Within PBEsol, Fe$_{2}$Mn (space group C2/m) (uniaxial strain ∥ [010]: -1.5%) is found to have a density of states within about 0.4 eV of the Fermi energy of 1.153 states/eV per atom, a max. atomic spin moment m$_{s}$ of 1.418 μB, an E$_{strained}$ − E$_{unstrained}$ of 1.794 meV atom⁻¹ and an applied uniaxial stress (σ > 0 for tension) of -3.554 GPa.

PtSn$_{4}$ (space group Ccce) (under +1.5% shear between [010] and [001]) was studied in PBEsol, where its density of states within about 0.2 eV of the Fermi energy equals 0.314 states/eV per atom, its E$_{strained}$ − E$_{unstrained}$ equals 0.349 meV atom⁻¹ and its shear stress equals 0.265 GPa.

SnPb5SeTe5 (space group Pm) was studied in HSE06, where its calculated E$_{g}$ equals 0.7 eV.

Hf2PtS2Se4 (space group Cm) (-2% uniaxial strain along [001]) was studied in MACE-MPA-0+D3(BJ) (machine-learned potential), where its average volume per atom equals 22 Å³/atom.

Within PET-OMat-S (machine-learned potential), Co$_{7}$Pd$_{2}$ (space group P-31m) (remark: without LO-TO splitting) is found to have a highest-frequency Γ mode without LO–TO splitting of 270 cm⁻¹.

Within SCAN+rVV10, La$_{2}$InTe (space group Cmcm) is found to have a calculated E$_{g}$ of 0.0 eV.

Within PBEsol, Rh$_{3}$Co$_{4}$Ni (space group Pm) is found to have an enthalpy of formation of 0.1 eV per atom.

Ga$_{3}$AlSe$_{2}$S$_{2}$ (space group P3m1) (uniaxial strain ∥ [1-100]: -1.2%) was studied in rev-vdW-DF2, where its calculated E$_{g}$ equals 1.2 eV.

Within r2SCAN+SOC, Zr$_{2}$Au$_{4}$Mg$_{3}$ (space group P-3m1) (remark: doubtful: it includes the strain energy of another functional's geometry) is found to have an enthalpy of formation of -0.5 eV per atom.

Within r2SCAN, Rh$_{6}$NiPt (space group Cmmm) is found to have an average volume per atom of 14 Å³/atom.

Ag$_{2}$CdSiSe$_{4}$ (space group I-42m) was studied in r2SCAN (remark: without LO-TO splitting), where its highest-frequency Γ mode without LO–TO splitting equals 408 cm⁻¹.

SrCaPdNiAs4 (space group P1) (+1% uniaxial strain along [100]) was studied in r2SCAN, where its longest center-to-vertex distance in the Ca coordination polyhedron equals 3.483 angstrom and its avg. transverse strain ε$_{T}$ equals -0.348 %.

When unstrained MoS2 (2H, P63/mmc) is measured, the hole mass is 0.8 m_e (in the basal plane, 20 K, ARPES). 3R-MoS$_{2}$ (under +4.5% shear between [11-20] and [0001]) was studied in rev-vdW-DF2, where its reciprocal of the direction-averaged inverse hole effective mass equals 0.749 m0, its E$_{strained}$ − E$_{unstrained}$ equals 2.015 meV atom⁻¹ and its shear stress equals 0.792 GPa.

Within HSE06, NaYbF3 (space group Pm-3m) (remark: 4f levels left out) is found to have a calculated lowest direct bandgap of 7.107 eV.

As measured, Ti2Rh (phase not stated) at ambient pressure has a band gap of 0 eV (a metal, no gap). Ti$_{2}$Rh (space group I4/mmm) (at a pressure of 10 GPa) was studied in LDA, where its calculated E$_{g}$ equals 0.0 eV.

Within PBEsol, α-NbO2 (space group I41/a) (+1% biaxial strain in the (001) plane, other dimensions held) is found to have a calculated lowest direct bandgap of 0.523 eV.

In experiments on unstrained TiRh3 (Pm-3m), the band gap is 0 eV (a metal, no gap). L12 TiRh$_{3}$ ((110) plane strained biaxially by +3.6%, remaining dimensions unchanged) was studied in r2SCAN, where its calculated E$_{g}$ equals 0.0 eV.

CaAg$_{2}$PbSSe$_{3}$ (space group P1) (at a pressure of 1.5 GPa) was studied in r2SCAN, where its calculated E$_{g}$ equals 0.0 eV.

Ge2HgS2Te (space group P-3m1) was studied in PBEsol, where its average volume per atom equals 22 Å³/atom.

Within PET-MAD-S 1.6 (machine-learned potential), SrGeBr$_{6}$ (space group Fm-3m) is found to have an average volume per atom of 41 Å³/atom.

BaMgZnGa$_{2}$ (space group C2) was studied in MACE-MPA-0 (machine-learned potential), where its bulk elastic modulus equals 37 GPa.

Within HSE06+D3(BJ), C$_{2}$N$_{2}$Te$_{3}$ (space group Pnma) (under biaxial strain of +2.4% in the (100) plane) is found to have a calculated lowest direct bandgap of 2.380 eV.

Within PBEsol, BiCN$_{2}$F (space group Cmcm) (remark: without LO-TO splitting) is found to have a highest-frequency Γ mode without LO–TO splitting of 2007 cm⁻¹.

ZrPd$_{5}$Ga (space group P4/mmm) was studied in PET-OMat-S (machine-learned potential), where its enthalpy of formation equals -0.7 eV per atom.